Simulation summary

Ga2TeSe (space group P3m1), neutral gallium vacancy (V_Ga) (site 4 of 8), 48-atom cell, from the pure elements by PBE+D3(BJ) → energy of formation 1.57 eV
ZnO (space group P63mc), copper at the zinc position (Cu_Zn) (site 1 of 2), 6.25% Cu by LDA+U → total magnetization of the cell 1 μ_B, highest spin moment of any atom 0.533 μ_B
Hf2ZrCN2 (space group Imm2), neutral zirconium vacancy (V_Zr), under -1% of biaxial strain in the (001) plane (on the ordered crystal's own axes), 30-atom cell, from the pure elements by vdW-DF-cx (remark: doubtful: it includes the strain energy of another functional's geometry) → energy of formation 4.45 eV
LiAlF4, (110) film, about 9 Å thick by GGA-PBEsol → cell parameter a 4.146 Å, b-axis length 5.863 Å, avg. NN distance r_NN 1.717 Å, height difference Δz between the highest and lowest atoms 8.596 Å
Hf, (10-10) film, about 11 Å thick, with Sc for the outermost Hf by GGA-PBE → avg. NN distance r_NN 3.089 Å, height difference Δz between the highest and lowest atoms 9.325 Å, distance from a substituted site to the nearest host atom in the film 3.181 Å
NbMo3S8 (space group Pmm2) by GFN1-xTB (tight binding) (remark: doubtful: it relaxed to a cell whose proportions differ from the given one's by over 8%) → electronic density of states near the Fermi level (within about 0.4 eV) 0.309 states/eV per atom
Hf3W3C5 (space group Cm) by LAK (remark: doubtful: it includes the strain energy of another functional's geometry) → heat of formation -0.47 eV per atom
InGaSe2 (space group R3m), nanosheet, 4 layers by r2SCAN+SOC (remark: doubtful) → electron affinity χ 4.20 eV
body-centered cubic Ra(110) surface, 17.9 Å film by DFT-LDA (remark: doubtful: it includes the strain energy of another functional's geometry) → surface energy σ 0.30 J/m²
Y2PdNiBi2 (space group R3m), neutral bismuth vacancy (V_Bi) (4-fold site), 24-atom cell by GGA-PBEsol → avg. 1NN radial relaxation around the defect (+ outward, − inward) 0.074 Å, maximum host-atom displacement Δr_max 0.158 Å
YTh3P7Cl (space group Cm), far pair by optB88-vdW → electronic density of states near the Fermi level (within about 0.4 eV) 0.225 states/eV per atom
Fe8SnGeSi6 (space group R3) by GGA-PBE → mean atomic volume 12.1 Å3/atom
SrAg5 (space group P6/mmm), potassium at the strontium position (K_Sr), 25% K by GGA-PBE → electronic density of states near the Fermi level (within about 0.4 eV) 0.338 states/eV per atom
3R-NbS2 (space group R3m) by PBE+D3(BJ) → cell parameter a 3.299 Å, length of lattice vector c 17.62 Å [observed: a = 3.335, c = 17.86 Å (rhombohedral layered (3R type), ceramic, powder XRD)]
MgTaNbO6 (space group P-421m), neutral magnesium antisite on the tantalum site (Mg_Ta), 36-atom cell, from the pure elements by GGA-PBEsol → energy of formation 8.46 eV
MgAg2(001) surface (space group Cmcm), 4.8 Å film by r²SCAN (remark: doubtful: it includes the strain energy of another functional's geometry) → surface energy σ 0.84 J/m²